{"compound": "Y3BiO7", "space_group": "Cmcm, #63", "method": "AK13", "reciprocal of the direction-averaged inverse hole effective mass [m_e]": 1.778}
{"compound": "NbAl2Mn3", "space_group": "P4/mmm", "system": "on the lattice of HfAl2Mn3", "method": "PBEsol", "remark": "doubtful: it relaxed to a cell whose proportions differ from the given one's by over 8%", "magnetic moment per atom [μ_B/atom]": 0.64}
{"compound": "Ti3Co2Ir3", "space_group": "P-62m, #189", "system": "-3.6% uniaxial strain along [0001]", "method": "r2SCAN", "lowest zone-center optical phonon frequency (negative if imaginary) [cm⁻¹]": 87.47}
{"compound": "ferroelectric LiTaO3", "space_group": "R3c", "expt.": "smallest direct gap = 4.9 eV (298 K)", "method": "DD-r2SCANH", "calculated Eg (direct) [eV]": 5.966}
{"compound": "Si3SnO6", "space_group": "R-3m, #166", "method": "PBEsol", "lowest zone-center optical phonon frequency (negative if imaginary) [cm⁻¹]": 123.8}
{"compound": "As2SSe2", "space_group": "R-3m", "method": "optB86b-vdW", "mean atomic volume [Å3/atom]": 22.2}
{"compound": "LuRu2", "space_group": "Fd-3m, #227", "expt.": "LuRu2 (C14, P63/mmc): band gap = 0 eV (a metal, no gap)", "method": "HSE06", "calculated VBM–CBM gap [eV]": 0.00}
{"compound": "La4S2TeSeH4", "space_group": "C2/m, #12", "method": "optPBE-vdW", "reciprocal of the direction-averaged inverse hole effective mass [m_e]": 0.808, "E_mix (ref. La2STeH2 and La2SSeH2, both P-3m1) [meV atom⁻¹]": 10.37}
{"compound": "A15 V3Pb", "expt.": "volume = 15.04 Å³/atom (diffraction)", "method": "HSE06", "mean atomic volume [Å3/atom]": 15.3}
{"compound": "rocksalt lead selenide", "space_group": "Fm-3m, #225", "system": "+6.75% shear strain between [110] and [001]", "expt.": "unstrained PbSe (rock-salt, Fm-3m): zone-centre TO phonon = 5.5 meV, or 44.4 cm⁻¹", "method": "r2SCAN+rVV10", "remark": "without LO-TO splitting", "highest phonon wavenumber at q = 0 (without LO–TO splitting) [cm⁻¹]": 57}
{"compound": "CaCdO2", "space_group": "P3121", "method": "HSE06", "remark": "without LO-TO splitting", "highest phonon wavenumber at q = 0 (without LO–TO splitting) [cm⁻¹]": 522}
{"compound": "ScIn3", "space_group": "I4/mmm", "method": "r2SCAN", "electrical resistivity at 300 K [μΩ·cm]": 15.1}
{"compound": "titanium nitride", "space_group": "P63/mmc, #194", "system": "started as wurtzite", "expt.": "TiN (phase not stated): band gap = 0 eV (metallic, no gap)", "method": "HSEsol", "calculated VBM–CBM gap [eV]": 0.00}
{"compound": "HfV2TaC4", "space_group": "Pmm2, #25", "method": "PBEsol", "remark": "without LO-TO splitting", "highest phonon wavenumber at q = 0 (without LO–TO splitting) [cm⁻¹]": 717}
{"compound": "RuSi", "space_group": "P4/nmm", "method": "OFR2", "mean atomic volume [Å3/atom]": 13.1}
{"compound": "Cu3ScAl2O6", "space_group": "C2/m, #12", "method": "PBEsol", "incompressibility [GPa]": 168}
{"compound": "RhPt2Sn2", "space_group": "P-3m1, #164", "system": "on the lattice of RhPt2Ga2", "method": "HSE06", "remark": "without LO-TO splitting", "highest phonon wavenumber at q = 0 (without LO–TO splitting) [cm⁻¹]": 268}
{"compound": "NiMn", "space_group": "R-3m, #166", "method": "PET-OMat-S (machine-learned potential)", "remark": "without LO-TO splitting", "highest phonon wavenumber at q = 0 (without LO–TO splitting) [cm⁻¹]": 296}
{"compound": "Sc2HfRu2", "space_group": "P-3m1, #164", "method": "PBEsol", "c33 [GPa]": 144.1, "c44 [GPa]": 52.99, "νH": 0.358, "polycrystalline P-wave velocity [km s⁻¹]": 4.637, "transverse acoustic velocity vT in polycrystalline form [km s⁻¹]": 2.179, "Debye temperature from elastic constants [K]": 273.8}
{"compound": "Sr3CaMg2", "space_group": "P4/mmm, #123", "method": "PBEsol", "c33 [GPa]": 23.87, "c44 [GPa]": 17.51, "Drude plasma energy ħω_p averaged over directions [eV]": 3.062, "Drude plasma frequency for light polarized in the basal plane [eV]": 3.299, "direction-averaged ρλ [10⁻¹⁶ Ω m²]": 21.31, "product of resistivity and electron mean free path in the ab plane [10⁻¹⁶ Ω m²]": 18.84}
{"compound": "NiAs-type PtSn", "method": "SOGGA", "lowest zone-center optical phonon frequency (negative if imaginary) [cm⁻¹]": 80.65}
{"compound": "BaFe2PAs", "space_group": "I4mm, #107", "system": "+0.75% uniaxial strain along [100]", "method": "r2SCAN", "density of electronic states g(E) within roughly 0.2 eV on either side of the Fermi level [states/eV per atom]": 0.552, "E_strain [meV atom⁻¹]": 0.494, "uniaxial stress (+ tensile, − compressive) [GPa]": 1.101}
{"compound": "ZrPt6Si4", "space_group": "P-6m2, #187", "method": "r2SCAN", "lowest zone-center optical phonon frequency (negative if imaginary) [cm⁻¹]": -25.23}
{"compound": "CuGaSeTe", "space_group": "I212121, #24", "system": "+2.4% biaxial strain in the (100) plane, other dimensions held", "expt.": "CuGaSeTe (I-42d): band gap = 1.4 eV (film, optical transmittance and reflectance)", "method": "HSE06", "calculated VBM–CBM gap [eV]": 1.03}